{"compound": "Lu3Ru2Zn4", "space_group": "C2/m", "method": "PET-OMat-S (machine-learned potential)", "atomic volume [Å³/atom]": 18.7}
{"compound": "NiGe", "space_group": "P63/mmc", "method": "DFT-LDA", "remark": "doubtful: it includes the strain energy of another functional's geometry", "total energy with respect to the P213 structure [meV/atom]": -126.8}
{"compound": "Nb2MoRu", "space_group": "Fm-3m", "method": "HSE06 hybrid DFT", "atomic volume [Å³/atom]": 16.0}
{"compound": "Sc2ZnSb4", "space_group": "P-4m2", "system": "biaxially strained by +1.6% in the (001) plane", "method": "DFT (PBEsol)", "atomic volume [Å³/atom]": 23.6}
{"compound": "cubic perovskite LaCoO3", "method": "r2SCAN meta-GGA", "remark": "doubtful", "magnetic moment per atom [μB/atom]": 0.32, "observed": "LaCoO3 (phase not stated): saturation moment per atom 0.14 μB (epitaxial film under tensile strain)"}
{"compound": "RhCo2Pt2", "space_group": "C2/m", "method": "r2SCAN meta-GGA", "D(E) averaged from about 0.2 eV below to about 0.2 eV above E_F [states/eV per atom]": 0.809, "near-E_F spin polarization [%]": -42.05, "largest local magnetic moment (spin contribution) [Bohr magnetons]": 2.173}
{"compound": "Ag5Li3", "space_group": "P4/mmm", "method": "DFT (PBEsol)", "D(E) averaged from about 0.2 eV below to about 0.2 eV above E_F [states/eV per atom]": 0.337}
{"compound": "MoRe2B4", "space_group": "Immm", "method": "r2SCAN meta-GGA", "ΔE_f [eV atom⁻¹]": -0.19}
{"compound": "Cd3Hg2Zn3S8", "space_group": "P3m1", "method": "Stillinger-Weber (force field)", "elastic tensor component C44 [GPa]": 29.34, "Poisson's ratio ν_H in the Hill approximation": 0.307, "speed of sound (longitudinal, polycrystalline) [km/s]": 4.792, "transverse sound velocity v_t of the polycrystalline aggregate [km/s]": 2.529, "elastic Debye temperature θ_D [K]": 296.6}
{"compound": "μ-Nb6Co7", "space_group": "R-3m", "method": "DFT (PBEsol)", "atomic volume [Å³/atom]": 13.2}
{"compound": "Fe5Sn", "space_group": "Cmmm", "system": "on the lattice of Fe5Ge", "method": "r2SCAN meta-GGA", "D(E) averaged from about 0.2 eV below to about 0.2 eV above E_F [states/eV per atom]": 0.547, "near-E_F spin polarization [%]": -41.58, "largest local magnetic moment (spin contribution) [Bohr magnetons]": 2.696}
{"compound": "Co4Ni3Cu", "space_group": "P2/m", "system": "-2% uniaxial strain along [010]", "method": "DFT (PBEsol)", "magnetic moment per atom [μB/atom]": 1.04}
{"compound": "LiTaO3", "space_group": "Cmmm", "method": "r2SCAN meta-GGA", "atomic volume [Å³/atom]": 12.8, "observed": "LiTaO3 (R3c): volume 10.56 Å³/atom (diffraction)"}
{"compound": "Ti2MnIn", "space_group": "P4/mmm", "system": "pressurized to 2 GPa", "method": "DFT (PBEsol)", "D(E) averaged from about 0.2 eV below to about 0.2 eV above E_F [states/eV per atom]": 0.482, "average electron speed at the Fermi level [10⁵ m/s]": 2.528}
{"compound": "NbPSe", "space_group": "P4/nmm", "system": "constrained to the UPSe lattice", "method": "PBEsol+DMFT", "largest long-lived d-shell local moment in the paramagnetic state [Bohr magnetons]": 0.196, "largest instantaneous d-electron local moment [Bohr magnetons]": 1.727, "mass enhancement m*/m": 1.138}
{"compound": "MgCdZn2O4", "space_group": "Pm", "system": "biaxially strained by +1% in the (010) plane", "method": "MACE-MPA-0 (machine-learned potential)", "atomic volume [Å³/atom]": 13.5}
{"compound": "Mg2RuH6", "space_group": "Fm-3m", "system": "-1% [111] uniaxial strain", "method": "vdW-DF3-opt1", "theoretical minimum direct band gap [eV]": 3.113}
{"compound": "TiSi2-type RuAl2", "system": "biaxially strained by -2% in the (001) plane", "method": "PET-OMAD-S (machine-learned potential)", "atomic volume [Å³/atom]": 13.3}
{"compound": "MoCo5", "space_group": "Cmmm", "method": "SevenNet-l3i5 (machine-learned potential)", "remark": "without LO-TO splitting", "highest Γ-point phonon frequency [cm⁻¹]": 280}
{"compound": "HgZn7S7Se", "space_group": "P3m1", "method": "HSE06 hybrid DFT", "optical reflectivity at a wavelength of 589 nm [%]": 18.42, "index of refraction n for 589 nm light": 2.502, "optical extinction coefficient at a wavelength of 589 nm": 0.053, "index of refraction n for 193 nm light": 2.935, "optical extinction coefficient at a wavelength of 193 nm": 1.265}
{"compound": "Nb4Cr", "space_group": "I4/m", "method": "DFT (PBEsol)", "D(E) averaged from about 0.2 eV below to about 0.2 eV above E_F [states/eV per atom]": 1.230}
{"compound": "C7H4Br2O", "space_group": "P21/m", "system": "-1.5% biaxial strain in the (010) plane", "method": "HSE06+D3", "unit-cell parameter a [angstrom]": 4.027, "b [angstrom]": 15.00, "lattice parameter c [angstrom]": 6.050, "mass density [g/cc]": 2.400, "mean nearest-neighbour distance [angstrom]": 1.259, "minimum first-shell distance around H [angstrom]": 1.083}
{"compound": "TaPt2Al5", "space_group": "I4/mmm", "method": "MACE-MPA-0 (machine-learned potential)", "G_H [GPa]": 63.63, "polycrystalline Young's modulus (Hill) [GPa]": 166.6, "elastic tensor component C11 [GPa]": 197.8, "elastic tensor component C12 [GPa]": 95.68, "elastic tensor component C13 [GPa]": 115.8, "elastic tensor component C33 [GPa]": 291.9}
{"compound": "Cs2PdO2", "space_group": "Immm", "method": "DFT (PBEsol)", "remark": "doubtful", "static dielectric constant": 12.8}